Computed values

Within DFT-PBEsol, tetragonal Ba2N2Zn (I4/mmm) (-2% biaxial strain in the (100) plane) is found to have a lattice constant c of 12.56 Å, a density of 5.747 g/cm³, a mean distance to the nearest neighbour of 2.101 Å, a shortest distance from Ba to its first shell of neighbours of 2.539 Å, a longest distance from Ba to its first shell of neighbours of 2.914 Å and a strain normal to the (100) plane of 1.657 %. In experiments on unstrained Ba2N2Zn (I4/mmm), a = 4.152, c = 13.055 Å (diffraction). orthorhombic HfO6Zr2 (Immm) was studied in DFT-PBEsol, where its volume equals 10.7 Å³/atom. Within DFT (LDA), a sheet of W2Te3S (+3% biaxial strain in its plane) (remark: doubtful) is found to have an electron affinity of 4.38 eV. Within MACE-MPA-0 (machine-learned potential), CuPt-ordered GaAlAs2 (R3m) is found to have a volume of 23.5 Å³/atom. NbMo3N4 (C2/m) (-1% biaxial strain in the (010) plane) was studied in DFT-PBE, where its longest distance from Mo to its first shell of neighbours equals 2.208 Å and its strain normal to the (010) plane equals 0.820 %. Within DFT-r2SCAN, monoclinic Cu5Ni (C2/m) (-2% biaxial strain in the (001) plane) is found to have a density of states within about 0.2 eV of the Fermi level of 0.385 states/eV per atom, an energy relative to the unstrained cell of 10.65 meV/atom and a mean in-plane stress, positive in tension of -7.575 GPa. Within PET-MAD-S 1.6 (machine-learned potential), Na4LiBr5 (I4/mmm) is found to have an energy of formation of -1.88 eV/atom. Within DFT (LDA), hexagonal lithium arsenide (P6/mmm) is found to have a volume of 20.8 Å³/atom. Experimentally, Li3As (P63/mmc) has a volume of 16.27 Å³/atom (diffraction). Within DFT-PBE, In2SbAs (F-43m) (remark: doubtful: it includes the strain energy of another functional's geometry) is found to have an energy of formation of -0.15 eV/atom. hexagonal AuZn (P63/mmc) was studied in DFT (LDA) (remark: doubtful), where its density of states within about 0.2 eV of the Fermi level equals 0.276 states/eV per atom and its mean Fermi velocity equals 10.18 10⁵ m/s. Within DFT-PBEsol, trigonal BInNP (P3m1) (-1.6% biaxial strain in the (0001) plane) (remark: without LO-TO splitting) is found to have a top optical phonon of 940 cm-1. Within DFT-PBE, orthorhombic iron(III) niobate (Cmmm) (remark: not the ground state; doubtful) is found to have a density of states within about 0.2 eV of the Fermi level of 0.102 states/eV per atom and a spin polarisation near the Fermi level of -29.88 %. Within DFT (LDA), cubic titanium (Im-3m) is found to have a density of states within about 0.2 eV of the Fermi level of 2.283 states/eV per atom and a mean Fermi velocity of 3.000 10⁵ m/s. A sheet of GeSe (on the lattice of GeS) was studied in DFT-PBEsol, where its electron affinity equals 3.52 eV. Within SevenNet-0 (machine-learned potential), cubic AlSe8V4 (F-43m) is found to have a shear modulus (Hill average) of 27.40 GPa, a Young's modulus (Hill average) of 70.38 GPa, an elastic constant C11 of 85.18 GPa, an elastic constant C12 of 39.03 GPa and an elastic constant C44 of 30.73 GPa. hexagonal Ga2IN (P-6m2) was studied in DFT (LDA), where its density of states within about 0.2 eV of the Fermi level equals 0.165 states/eV per atom. Within DFT-PBEsol, orthorhombic BiCdClS2 (Pnma) (-3% biaxial strain in the (100) plane, other dimensions held) is found to have a hole mass (harmonic mean over directions) of 3.590 m_e, an energy relative to the unstrained cell of 16.77 meV/atom and a mean in-plane stress, positive in tension of -3.976 GPa. orthorhombic GeO3Zr (Amm2) was studied in DFT-PBEsol, where its energy of formation equals -2.40 eV/atom. Within DFT-PBE, rhombohedral BiLa2O6Ru (R3) (at 10 GPa) is found to have a calculated band gap of 0.00 eV. Within DFT-PBE, hexagonal InO3Sc (P63/mmc) is found to have a mean electron mass of 0.30 m_e. tetragonal La2O4Zn (I4/mmm) (+1.12% shear strain between [110] and [001]) was studied in DFT-PBE, where its hole mass (harmonic mean over directions) equals 0.678 m_e. cubic SrSnO3 (Pm-3m) was studied in DFT (LDA), where its shear modulus (Hill average) equals 101.2 GPa, its Young's modulus (Hill average) equals 252.4 GPa, its elastic constant C11 equals 339.5 GPa, its elastic constant C12 equals 79.32 GPa and its elastic constant C44 equals 85.56 GPa. Within DFT-PBEsol, rock-salt VO (Fm-3m) (+3% biaxial strain in the (110) plane) is found to have a density of 5.971 g/cm³, a mean distance to the nearest neighbour of 2.076 Å, a shortest distance from V to its first shell of neighbours of 2.076 Å, a longest distance from V to its first shell of neighbours of 2.158 Å and a strain normal to the (110) plane of -4.620 %. Experimentally, unstrained VO (cubic, defect NaCl type, Fm-3m) has a density of 5.76 g/cm³. cubic CsF6KMo (F-43m) (+1.6% uniaxial strain along [111]) was studied in DFT (LDA), where its volume equals 16.9 Å³/atom.